1. ZrGeO4 (I-4m2), at 8 GPa: rigid-ion Morse (force field) (remark: doubtful: it relaxed to a cell whose proportions differ from the given one's by over 8%) volume 12 Å³ per atom; vs expt.: ZrGeO4 (I41/a) at ambient pressure: volume 10.41 Å³/atom (diffraction)
2. Cd4HgTe5 (Imm2): PBEsol volume 34 Å³ per atom
3. K<sub>2</sub>Cr<sub>2</sub>Sb<sub>2</sub>O<sub>7</sub> (C2/m, No. 12): PBE+U volume 20 Å³ per atom
4. spinel Lu<sub>2</sub>CdSe<sub>4</sub>: PET-OMat-S (machine-learned potential) volume 28 Å³ per atom
5. InBSb<sub>2</sub> (P3m1, No. 156), at 3 GPa: PBE volume 25 Å³ per atom
6. TaNb<sub>2</sub>CN<sub>2</sub> (Cm, No. 8): SevenNet-l3i5 (machine-learned potential) volume 11 Å³ per atom
7. Cu<sub>7</sub>Al<sub>2</sub>Ga<sub>2</sub> (P-6m2, No. 187), uniaxially strained by +2% along [1-100]: PBE volume 14 Å³ per atom
8. K<sub>5</sub>AgTe<sub>3</sub> (P-62m, No. 189), at 1 GPa: PBEsol volume 39 Å³ per atom
9. Al<sub>6</sub>AsP<sub>2</sub>Sb<sub>3</sub> (Cm, No. 8), uniaxially strained by +0.8% along [001]: PET-OMAD-S (machine-learned potential) volume 25 Å³ per atom
10. beta-Sn (I4<sub>1</sub>/amd, No. 141): PBE volume 28 Å³ per atom; vs expt.: volume 27.06 Å³/atom (298 K, diffraction)
11. Ti<sub>4</sub>Hf<sub>2</sub>C<sub>5</sub> (R-3m, No. 166): PET-OMat-S (machine-learned potential) volume 13 Å³ per atom
12. ordered Mg<sub>0.125</sub>Zn<sub>0.875</sub>O (C2/m, No. 12), -0.5% equibiaxial strain in (001): rigid-ion Morse (force field) volume 9 Å³ per atom
13. Pb<sub>2</sub>Zn<sub>5</sub>S<sub>6</sub>Se (R3m, No. 160): SevenNet-l3i5 (machine-learned potential) volume 24 Å³ per atom
14. Ti<sub>2</sub>SiO<sub>6</sub> (C2, No. 5), uniaxially strained by -1% along [001]: PBEsol volume 17 Å³ per atom
15. InBi (P4/nmm), -2.4% uniaxial strain along [001]: PBE+D3(BJ) volume 29 Å³ per atom; vs expt.: unstrained InBi (P4/nmm): volume 29.88 Å³/atom (diffraction)
16. B2 RuTa (Pm-3m): SCAN volume 15 Å³ per atom; vs expt.: volume 16.19 Å³/atom (diffraction)